Calculated properties

## Ni2MnIn (No. 225)
revPBE+D3 results
remark: D3 may have made this false
magnetization M: 1.1 Bohr magnetons per atom
measured: saturation moment per atom 1.1 μB (powder, ground-state spontaneous magnetisation)

## PdPb2 (No. 140)
rVV10 results
longitudinal sound velocity: 2.72 km/s
shear sound velocity: 1.15 km/s
Debye temperature TD: 131 K
measured: Debye temperature 152 K (calorimetric, low-temperature specific heat)

## La2ZrS5 (No. 62), at the r²SCAN equilibrium geometry
DD-r2SCANH with spin-orbit coupling results
calculated energy band gap: 2.1 eV

## NaInSe2 (No. 166)
vdW-DF2 results
cell length a: 4.163 Å
cell length c: 21.322 Å
measured: a = 3.972, c = 20.89 Å (CsCl2I type)

## beta-lithium gallate, at the r²SCAN equilibrium geometry
G0W0@PBE results
calculated energy band gap: 5.8 eV
measured: band gap 5.6 eV (powder, optical band gap)

## huntite-type YAB
GGA-PBEsol results
volume: 9 Å^3/atom
measured: volume 9.03 Å³/atom (diffraction)

## hexagonal praseodymium(III) oxide, at the r²SCAN equilibrium geometry
G0W0@r2SCAN results
remark: 4f levels left out
calculated smallest direct band-gap energy Eg,dir: 6.07 eV

## barite-type strontium sulfate
vdW-DF3-opt2 results
E_form: -2.4 eV per atom
measured: formation enthalpy -1444.7 kJ/mol (298 K)

## C14 YOs2 (P63/mmc)
PBE+D3 results
cell length a: 5.279 Å
cell length c: 8.795 Å
measured: a = 5.307, c = 8.79 Å (hexagonal Laves C14, MgZn2-type, 300 K, powder XRD)

## thenardite-type cadmium orthosilicate
optB86b-vdW results
volume: 13 Å^3/atom

## GdAl2 (No. 227)
vdW-DF3-opt2 results
elastic constant C33: 166 GPa
elastic constant C44: 58.5 GPa
elastic constant C66: 58.5 GPa
measured: C44 64.61 GPa (4 K, measured elastic constants)

## MgTe2O5 (No. 60)
BLYP results
calculated energy band gap: 2.5 eV

## Mn3Al2Si3O12 (No. 230)
r2SCAN+D3 results
remark: D3 may have made this false
calculated energy band gap: 3.7 eV

## thallium tetrathiophosphate (Tl3PS4) (No. 62)
SCAN results
E_form: -0.5 eV per atom

## magnesium thiogallate (MgGa2S4) (No. 15)
PBE0 results
E_form: -1.1 eV per atom

## Ti2AlN MAX phase
r2SCANh results
elastic constant C33: 322 GPa
elastic constant C44: 142 GPa
elastic constant C66: 141 GPa

## wurtzite zinc sulphide (No. 186), at the r²SCAN equilibrium geometry
LC-ωPBE results
calculated smallest direct band-gap energy Eg,dir: 8.35 eV
measured: band gap 3.87 eV

## rock salt lanthanum monotelluride
DFT-LDA results
E_form: -1.6 eV per atom
measured: formation enthalpy -279.2 kJ/mol (298 K, Knudsen effusion mass spectrometry)

## L12 FePt3
HSE06+D3 results
E_form: -0.4 eV per atom
measured: formation enthalpy -82.6 kJ/mol (give or take 0.024)

## Zn2Mo3O8 (P63mc), on the r2SCAN+U structure
LC-ωPBE results
calculated smallest direct band-gap energy Eg,dir: 8.36 eV
measured: smallest direct gap 1.9 eV (single crystal, photoelectrochemical photocurrent spectrum)

## Cs2CuNbSe4 (Fddd)
HSEsol results
volume: 33 Å^3/atom
measured: volume 33.39 Å³/atom (293 K, diffraction)

## barium tetratitanate (BaTi4O9) (No. 59)
r2SCAN+D3 results
E_form: -3.4 eV per atom

## CoCO3 (R-3c)
r2SCAN+rVV10 results
cell length a: 4.644 Å
cell length c: 14.675 Å
measured: a = 4.662, c = 14.955 Å (powder, X-ray diffraction)

## α-MoO3 (Pnma)
r2SCAN+rVV10 results
remark: the highest polar mode's
TO phonon wavenumber at the Brillouin zone centre: 1050 1/cm

## PdSn2 (I41/acd)
PET-MAD (a learned potential that was trained on r2SCAN), at its own relaxed structure and not DFT's results
E_form: -0.3 eV per atom
measured: formation enthalpy -0.518 eV per atom (at 300 K, by direct drop calorimetry)

## orthorhombic perovskite samarium scandate
vdW-DF-cx results
bulk modulus B0: 175 GPa

## Ni2P (P-62m)
r2SCAN+D4 results
E_form: -0.5 eV per atom
measured: formation enthalpy -44 kcal/mol (298 K)

## MnGeAs2 (I-42d)
vdW-DF2 results
remark: in its own antiferromagnetic order
magnetization M: 0.0 Bohr magnetons per atom

## scheelite-type barium molybdate (No. 88)
r2SCAN0 results
frequency of the highest optical mode at Γ with LO–TO splitting: 956 1/cm

## spinel germanium nitride
BEEF-vdW results
bulk modulus B0: 205 GPa
measured: bulk modulus 296 GPa (γ)

## Tl4PbTe3 (No. 140), lattice parameters and atomic positions from r2SCAN+rVV10
HSE06 hybrid DFT results
calculated energy band gap: 0.4 eV
measured: band gap 0.19 eV (tetragonal, single crystal, ellipsometry / UV-vis diffuse reflectance)

## rock salt strontium oxide (No. 225)
PET-OMAD, Reuss's bound at 300 K, on a structure that the potential relaxed and DFT didn't results
bulk modulus B0: 85 GPa
measured: bulk modulus 91.2 GPa